When Sn2Cd2As3P (No. 42) is calculated with PBEsol, the volume is 27 Å³/atom.

We ran PBEsol on Ag2AuPt (No. 187) and found that its volume is 16 Å³/atom.

We ran PBEsol on Zr3Hf2C2N3 (No. 139) and found that its volume is 12 Å³/atom.

When Ba4As2Se (No. 227) is calculated with r2SCAN, the volume is 46 Å³/atom.

When Ga4AuZn3Mg2Sr2 (No. 8) is calculated with PBEsol, the volume is 21 Å³/atom.

We ran HSE06 on BiScPbSrO6 (No. 146) and found that its volume is 14 Å³/atom.

We ran LDA on SnGeTe3 (Ima2) and found that its volume is 31 Å³/atom.

We ran MACE-MPA-0 (machine-learned potential) on CoPt4Cu7 (P2/m) and found that its volume is 13 Å³/atom.

When SnTiZrPb3O9 (No. 8) is calculated with PBEsol, the volume is 14 Å³/atom.

When CoSiGe (No. 216) is calculated with r2SCAN+rVV10, the volume is 13 Å³/atom.

We ran r2SCAN on In2PAs (P-6m2) and found that its volume is 22 Å³/atom.

When Ba4SrCaO6 (C2/m) is calculated with r2SCAN, the volume is 19 Å³/atom.

We ran r2SCAN+SOC on PtTaGe (No. 11) and found that its volume is 16 Å³/atom.

When In4Au3AgO8 (No. 166) is calculated with HSE06, the volume is 15 Å³/atom.

In experiments on NbLaO4 (C2/c), the volume is 13.95 Å³/atom (diffraction). We ran HSE06 on fergusonite NbLaO4 and found that its volume is 14 Å³/atom.

In the lab, PtTi (Pm-3m) shows a volume of 16.26 Å³/atom (diffraction). We ran PBEsol on PtTi (No. 62) and found that its volume is 15 Å³/atom.

When Ta2Pd (Fmmm) is calculated with PBEsol, the volume is 16 Å³/atom.

We ran r2SCAN on NiWSi (No. 62) and found that its volume is 13 Å³/atom.

When Hf4Zn3MgN8 (No. 5) is calculated with SevenNet-0+D3(BJ) (machine-learned potential), the volume is 14 Å³/atom.

When AlGa3Ti2O10 (Cm) is calculated with MACE-MPA-0 (machine-learned potential), the volume is 11 Å³/atom.

We ran BEEF-vdW on RhCoAl2 (P4/mmm) and found that its volume is 13 Å³/atom.

When Rh2Ba8AsP (No. 2) is calculated with PBEsol, the volume is 46 Å³/atom.

When BiAlBa2O6 (No. 225) is calculated with SevenNet-l3i5 (machine-learned potential), the volume is 14 Å³/atom.

As measured, SnPd3 (Pm-3m) has a volume of 15.61 Å³/atom (diffraction). We ran LDA on SnPd3 (No. 166) and found that its volume is 15 Å³/atom.

We ran PBEsol on Ga4PAs2Bi (No. 115) and found that its volume is 24 Å³/atom.

We ran Stillinger-Weber (force field) on Hg6Cd3ZnS4Te6 (No. 6) and found that its volume is 29 Å³/atom.

When SbSeS (No. 8) is calculated with HSE06+D3, the volume is 26 Å³/atom.

We ran PBEsol on V3Si2 (No. 127) and found that its volume is 13 Å³/atom.

We ran r2SCAN+SOC on Mo2WTi2Ta (No. 123) and found that its volume is 16 Å³/atom.

When Z-phase CrTaN (No. 129) is calculated with r2SCAN, the volume is 11 Å³/atom.

When LaFe (R-3m) is calculated with MACE-MPA-0 (machine-learned potential), the volume is 26 Å³/atom.

We ran MACE-MPA-0 (machine-learned potential) on Au2GaSn2 (Cmc21) and found that its volume is 25 Å³/atom.